Simulation summary

[PBE+D3(BJ)] YMoSe3 in P3m1, +3.6% biaxial strain in the (0001) plane: volume = 26.6 Å^3/atom
[r2SCAN+D3(BJ)-ATM] LaNbO4 in I41/a: volume = 14.0 Å^3/atom; vs experiment: LaNbO4 (C2/c): volume 13.95 Å³/atom (diffraction)
[DFT-r2SCAN] wurtzite HgTe: volume = 35.6 Å^3/atom; vs experiment: HgTe (F-43m): volume 34.01 Å³/atom (diffraction)
[DFT-PBEsol] Ti3VO8 in Cm, +1% biaxial strain in the (001) plane: volume = 11.8 Å^3/atom
[PET-MAD-S 1.6+D3(BJ) (machine-learned potential)] Cd2 Se1 Te4 Zn3 in No. 160, 1.5 GPa: volume = 28.4 Å^3/atom
[PBE+D3(BJ)] ordered Mo0.75W0.25S2 in No. 25: volume = 17.3 Å^3/atom
[MACE-MPA-0 (machine-learned potential)] ordered Mg0.4Zn0.6O in No. 44, -2% [100] uniaxial strain: volume = 12.2 Å^3/atom
[DFT-PBE] Cu4 O1 S1 in No. 215: volume = 16.3 Å^3/atom